ZrW2O8 [P-3m1], sheet, 2 layers by HSE06+D3(BJ) => calculated minimum vertical band gap 4.962 eV; vs experiment: bulk ZrW2O8 (P213): optical gap 4.0 eV (at an unstated temperature)
Co6Zn2CdSi3 [Cmmm] by SevenNet-0 (machine-learned potential) => bulk modulus 193 GPa
ScIrGa [P-62m, No. 189] by PET-OMat-S (machine-learned potential) => G_Hill 29.80 GPa, VRH-averaged elastic modulus E 83.04 GPa, C11 174.2 GPa, C12 122.8 GPa, C13 118.4 GPa, C33 128.8 GPa
NiPS [Pca21], (110) surface, 7.7 Å film by HSE12s (remark: doubtful) => calculated band gap E_g 0.36 eV